Computed values

At the DFT (PBEsol) level, YPdZnGa2 (space group I-4m2) shows a volume of 17.7 Å³/atom.
According to DFT (PBEsol), SrMg2In3Pd2 (space group Cm) has a volume of 22.4 Å³/atom.
At the DFT (r2SCAN) level, In5Ga2P5As2 (space group R3m) (at 3 GPa) shows a volume of 23.9 Å³/atom.
According to HISS, IrGe (space group P213) has a volume of 14.1 Å³/atom. In experiments on IrGe (Pnma), the volume is 15.37 Å³/atom (diffraction).
At the vdW-DF2 level, KNaMg2Bi2 (space group P4mm) shows a volume of 33.8 Å³/atom.
According to DFT (r2SCAN), SrBaZnN2 (space group I4mm) has a volume of 20.9 Å³/atom.
At the hybrid DFT (HSE06) level, Ta2C (space group Pnnm) shows a volume of 13.7 Å³/atom. As measured, Ta2C (P-3m1) has a volume of 13.77 Å³/atom (293 K, diffraction).
At the hybrid DFT (HSE06) level, Na2MgH4 (space group I4/mmm) shows a volume of 12.3 Å³/atom.
According to DFT (r2SCAN), Fe2CoSi (space group C2/m) has a volume of 11.2 Å³/atom.
According to DFT (r2SCAN), ordered SrSe0.5Te0.5 (space group R-3m) has a volume of 34.2 Å³/atom.
At the DFT (r2SCAN) level, NbAuLi (space group Cmme) (at 6 GPa) shows a volume of 15.4 Å³/atom.
According to hybrid DFT (HSE06), MgAu2Ga (space group P4/mmm) has a volume of 17.2 Å³/atom. In experiments on MgAu2Ga (P63/mmc), the volume is 17.91 Å³/atom (297 K, diffraction).
According to r2SCAN+SOC, PdTeSe (space group P3m1) has a volume of 22.6 Å³/atom.
At the PET-OMAD-S (machine-learned potential) level, half-Heusler LaPdBi shows a volume of 26.9 Å³/atom.
At the PET-OMAD-S (machine-learned potential) level, YAlN2 (space group P3m1) (-1% biaxial strain in the (10-10) plane) shows a volume of 14.0 Å³/atom.
At the hybrid DFT (HSE06) level, LaSH (space group P63/mmc) shows a volume of 17.9 Å³/atom.
At the DFT (PBEsol) level, BeCd3Te3S (space group Cm) shows a volume of 28.1 Å³/atom.
According to DFT (r2SCAN), ZrNbSn2Sb2 (space group P4mm) has a volume of 23.0 Å³/atom.
According to DFT (PBEsol), Al (-1.2% uniaxial strain along [111]) has a volume of 16.1 Å³/atom. In experiments on unstrained Al (Fm-3m), the volume is 16.60 Å³/atom (diffraction).
According to DFT (r2SCAN), Fe2PtPd (space group P4/mmm) (+2.4% biaxial strain in the (001) plane) has a volume of 14.1 Å³/atom.
At the hybrid DFT (HSE06) level, Mg4RhPd2Au (space group R-3m) (+2% uniaxial strain along [0001]) shows a volume of 16.1 Å³/atom.
At the MS-PBEl level, TiRuAl (space group P-62m) shows a volume of 15.1 Å³/atom.
At the ωB97X level, Ga2AlPAs2 (space group P3m1) (at 2 GPa) shows a volume of 21.4 Å³/atom.
At the DFT (PBEsol) level, AlSb (-1.5% biaxial strain in the (110) plane) shows a volume of 28.8 Å³/atom. As measured, unstrained AlSb (F-43m) has a volume of 28.86 Å³/atom (diffraction).
At the PET-MAD-S 1.6 (machine-learned potential) level, RhCu4 (space group I4/mmm) shows a volume of 12.0 Å³/atom.
According to r2SCAN+SOC, SrPdAuSi2 (space group F222) has a volume of 19.0 Å³/atom.
At the WC level, GaAs (+1.5% uniaxial strain along [001]) shows a volume of 23.1 Å³/atom. As measured, unstrained GaAs (F-43m) has a volume of 22.59 Å³/atom (diffraction).
According to PET-MAD-S 1.6 (machine-learned potential), Pd2AgZn (space group P-1) has a volume of 15.1 Å³/atom.
According to optB88-vdW, BaBe2As2 (space group I4/mmm) has a volume of 19.9 Å³/atom.
At the DFT (PBEsol) level, KF3 (space group R-3m) shows a volume of 14.7 Å³/atom.
At the BEEF-vdW level, Ta2W3Ru2 (space group R-3m) shows a volume of 16.2 Å³/atom.
At the PBEsol+D3(BJ) level, K2LaBiS4 (space group P2/m) shows a volume of 26.1 Å³/atom.